Simulation summary

| Crystal | Symmetry | experimental value | Theory | Result |
|---|---|---|---|---|
| hexagonal-diamond Ge | P6_3/mmc, no. 194 | Ge (Fd-3m): volume = 22.64 Å³/atom (298 K, diffraction) | r²SCAN+rVV10 | average volume per atom 23 Å3/atom |
| hexagonal CuTi | P-6m2, no. 187 | - | revPBE | density of states within about 0.2 eV of the Fermi energy 1.173 states/eV per atom; average electron speed at the Fermi level 2.738 10⁵ m/s |